Computed values

Within MACE-MPA-0 (machine-learned potential), IrNi₆Ag [Fmmm] is found to have an atomic volume of 12.3 Å3/atom. Within r2SCAN meta-GGA, Gd₂CoAl₄Ge₂ [I4/mmm] is found to have a near-Fermi-level density of states (DOS, window half-width ≈ 0.2 eV) of 0.263 states/eV per atom, a degree of spin polarisation around EF of -14.29 % and a maximum local spin moment of 6.840 μB. Within DFT (PBEsol), a (100)-oriented HgZn₂S₃ surface [Imm2] (7.8 Å thick film) is found to have a surface energy per unit area of 0.39 J/m2. Within HSE06 hybrid DFT, a (010)-oriented Y₂Ni₂Ga surface [Immm] (7.9 Å thick film) is found to have a calculated band gap Eg of 0.00 eV. EuGa₂Al₂ [I4/mmm] was studied in HSE06 hybrid DFT, where its total magnetic moment per atom equals 1.41 μ_B/atom. As measured, EuGa2Al2 (I4/mmm) has a saturation moment per atom of 1.4 μB (tetragonal ordered BaAl4-type, Al on 4d and Ga on 4e, single crystal, 1.8 K, magnetisation isotherms up to 7 T). Within r2SCAN+SOC, a neutral Zn-on-Pt antisite in Sc4PtZn2Ga [R-3m] (32-atom cell) is found to have a near-Fermi-level density of states (DOS, window half-width ≈ 0.4 eV) of 0.523 states/eV per atom. Mg₃HfTiMnN₆ [C2] was studied in PBEsol+SOC (remark: doubtful: it includes the strain energy of another functional's geometry), where its mixing enthalpy with respect to C2/m Mg₃HfTi₂N₆ and C2/m Mg₃HfMn₂N₆ equals 7.148 meV per atom. A 2D sheet of Sc₂CF₂ [P3̄m1] (2 monolayers) was studied in rVV10, where its calculated band gap Eg equals 1.00 eV. Within MACE-MPA-0 (machine-learned potential), Fe₂S₃N [Pm] is found to have an atomic volume of 12.0 Å3/atom. Within r2SCAN meta-GGA, a (100)-oriented Mg₅HfAu₆ surface [C2/m] (13.9 Å thick film) is found to have a near-Fermi-level density of states (DOS, window half-width ≈ 0.2 eV) of 0.356 states/eV per atom. Within WC, a (100)-oriented W₂Al₅ surface [P4/mbm] (13.7 Å thick film) (remark: doubtful: it includes the strain energy of another functional's geometry) is found to have a surface energy per unit area of 2.22 J/m2. A magnesium-for-scandium substitution (Mg(Sc)) (site 3 of 3) in Sc₃InAl₃N₇ [Cm] (1/9 substitution) was studied in r2SCAN meta-GGA, where its energy of substitution equals 3.28 eV. Within PET-MAD-S 1.6 (machine-learned potential), a neutral vacant indium site (Va(In)) (4-fold site) in MgIn₅Se₈ [I4̄m2] (28-site supercell, all Δμ = 0 relative to the elemental phases) is found to have an energy of formation of 0.98 eV. A (001) thin film of CrAl₂ (thickness ≈ 12 Å, Mg substituted for the outermost Al) was studied in HSE06 hybrid DFT (remark: doubtful), where its work function φ equals 3.94 eV. Within r2SCAN+rVV10, a copper-for-zinc substitution (Cu(Zn)) (site 1 of 2) in Cd₃ZnS₄ [P3m1] (1/6 substitution) is found to have a total magnetic moment per cell of 1 μB and a maximum local spin moment of 0.437 μB. Within r2SCAN meta-GGA, a hafnium-for-palladium substitution (Hf(Pd)) in Pd₂In₃ [P3̄m1] (1/12 substitution) (remark: doubtful) is found to have an energy of substitution of 2.11 eV.